DFT results

- zircon-type VYO4, -2% (100) biaxial strain: r2SCAN mean electron mass 1.16 electron masses
- Bi2OS2 (P4/nmm), at 8 gigapascals: DD-r2SCANH computed band gap 1.05 eV [measured: Bi2OS2 (P4/nmm): optical gap = 0.99 eV (from a Tauc plot that assumes a direct transition, at an unstated temperature, by diffuse reflectance, on a powder)]
- BiMg6Ca3Sb2As3 (P31m): TPSS hole mass (harmonic mean over directions) 0.251 m_e
- Cs2CdZnF6 (I4/mmm): RS-DDH computed band gap 7.46 eV
- GaSCl (Amm2), -0.75% (001) biaxial strain: LDA mean electron mass 0.36 electron masses
- Mn2NbTe6 (C2/m), (010) in-plane biaxial strain of +1.6%, no out-of-plane cell relaxation: r2SCAN+rVV10 density of states within about 0.2 eV of the Fermi level 0.609 states/eV per atom, spin polarisation near the Fermi level 5.87 %, largest spin moment on one atom 3.414 μB
- CdCu2O4 (I41/a): HSE06 lattice constant a 5.698 Å, lattice constant c 9.296 Å, density 6.680 g/cm³, mean distance to the nearest neighbour 1.903 Å, shortest distance from Cu to its first shell of neighbours 1.823 Å, longest distance from Cu to its first shell of neighbours 1.826 Å
- AlCo2 (P63/mmc): PBEsol density of states within about 0.2 eV of the Fermi level 1.623 states/eV per atom, spin polarisation near the Fermi level -65.54 %, largest spin moment on one atom 1.305 μB